Relaxed structures from a DFT study of Si (Fd-3m) with V on 1.56% of the Si sites (7.7×10²⁰ cm⁻³); periodic array of neutral dopants, at the undoped r2SCAN lattice

They can include metastable forms, forms that only their symmetry keeps from distorting, and reference structures, such as a clean host or a free molecule. Many lattices were held, and may come from another functional.

A doped cell (63 Si and 1 V atoms, net moment 2.6 μB), relaxed in r2SCAN on the undoped crystal's lattice:
64
Lattice="10.8887 0 0 0 10.8887 0 0 0 10.8887" pbc="T T T"
Si 0.671 0.687 0.69
Si 6.138 0.68 0.691
Si 3.401 3.417 0.69
Si 8.849 3.403 0.676
Si 0.685 6.127 0.677
Si 6.124 6.128 0.676
Si 3.408 8.838 0.691
Si 8.848 8.852 0.676
Si 4.765 2.044 2.039
Si 10.201 2.043 2.048
Si 2.045 4.775 2.048
Si 7.486 4.765 2.039
Si 4.764 7.48 2.049
Si 10.211 7.49 2.039
Si 2.044 10.212 2.038
Si 7.496 10.212 2.049
Si 3.404 0.683 3.401
Si 8.849 0.683 3.401
Si 0.685 3.403 3.4
Si 6.124 3.403 3.402
Si 3.404 6.127 3.401
Si 8.849 6.127 3.401
Si 0.685 8.852 3.401
Si 6.124 8.852 3.4
Si 2.044 2.043 4.764
Si 7.496 2.043 4.753
Si 4.764 4.775 4.754
Si 10.211 4.765 4.763
Si 2.045 7.48 4.753
Si 7.486 7.49 4.763
Si 4.765 10.212 4.763
Si 10.201 10.212 4.753
Si 0.67 0.68 6.111
Si 6.138 0.686 6.111
Si 3.408 3.417 6.111
Si 8.848 3.403 6.126
Si 0.685 6.128 6.126
Si 6.124 6.127 6.126
Si 3.401 8.838 6.111
Si 8.849 8.852 6.126
Si 4.818 2.097 7.432
Si 1.99 10.157 7.431
Si 10.211 2.043 7.485
Si 2.044 4.765 7.485
Si 7.496 4.775 7.486
Si 4.765 7.49 7.485
Si 10.201 7.48 7.486
Si 7.486 10.212 7.485
V 3.405 0.681 8.845
Si 8.849 0.683 8.845
Si 0.671 3.417 8.849
Si 6.138 3.417 8.842
Si 3.404 6.128 8.845
Si 8.849 6.127 8.845
Si 0.67 8.838 8.842
Si 6.138 8.838 8.848
Si 7.486 2.044 10.206
Si 4.765 4.765 10.206
Si 10.201 4.775 10.205
Si 2.044 7.49 10.206
Si 7.496 7.48 10.205
Si 10.211 10.212 10.206
Si 1.992 2.096 10.258
Si 4.819 10.157 10.26
